formula	symmetry	experiment	method	volume per atom [Å^3/atom]
alpha-Zr	P63/mmc	volume = 23.28 Å³/atom (diffraction)	LDA	21.8
L12 AlCu3	Pm-3m	-	PET-OMat-S (machine-learned potential)	12.4
Rh3Cu2Pd	P-62m	-	PBE	13.8
Co3Ni3Sn4S4	Cm	-	r²SCAN	15.7
B20 cobalt monosilicide	-	-	PET-OMat-S (machine-learned potential)	10.9
cubic BaTiO3	Pm-3m	volume = 13.14 Å³/atom (298 K, diffraction)	AM05	12.7
ordered Mg0.5Cd0.5S0.5Te0.5	P3m1	-	PET-MAD-S 1.6 (machine-learned potential)	29.0
Sr2ZnN2	I4/mmm	volume = 19.24 Å³/atom (diffraction)	MACE-MPA-0 (machine-learned potential)	19.4